Simulation summary

[HSE06 hybrid DFT] brown phase BaNd₂CuO₅, at the r2SCAN+U geometry (remark: on the structure from r²SCAN+U, of the electrons alone, at long wavelengths): index of refraction = 2.11, optical birefringence = 0.0262
[rev-vdW-DF2] dolomite calcium magnesium dicarbonate (R3̄, No. 148): C33 = 111 GPa, C44 = 41.5 GPa, C66 = 67.7 GPa; vs experiment: C33 112.8 GPa (ultrasonic), C44 39.8 GPa (dolomite)
[optB88-vdW] EuF₃ (europic fluoride) (Pnma, No. 62): enthalpy of formation = -3.88 eV/atom; vs experiment: formation enthalpy -1638 kJ/mol
[revPBE] cubic SrTiO3 (Pm-3m): C33 = 292 GPa, C44 = 107 GPa, C66 = 107 GPa; vs experiment: C44 121.5 GPa (single crystal, 300 K)
[HSE06 hybrid DFT] fluorite CdF2 (Fm-3m): atomic volume = 13.2 Å^3/atom; vs experiment: volume 13.03 Å³/atom (diffraction)
[rVV10] Sn3 Y5 (P6₃/mcm, No. 193): enthalpy of formation = -0.72 eV/atom; vs experiment: formation enthalpy -582.4 kJ/mol (calorimetry)
[DFT (PBEsol)] rhombohedral dibismuth triselenide (R3̄m, No. 166): bulk modulus B_0 = 31 GPa; vs experiment: bulk modulus 53 GPa (rhombohedral tetradymite, 300 K, high-pressure powder XRD)
[r2SCANh] LiOH (P4/nmm): calculated E_g (direct) = 5.79 eV
[MS2] Cr2SiO4 (Fddd): Cr spin moment = 2.73 Bohr magnetons
[r2SCAN+rVV10] SrIn₂O₄ (strontium indium oxide) (Pnma, No. 62): cohesive energy per atom = 4.98 eV/atom
[DFT-LDA] PdSn2 (I41/acd): enthalpy of formation = -0.43 eV/atom; vs experiment: formation enthalpy -150 kJ/mol (at 300 K, by direct drop calorimetry)
[r2SCAN0] Ag₃VO₄ (silver orthovanadate) (C2/c, No. 15): calculated E_g (direct) = 3.61 eV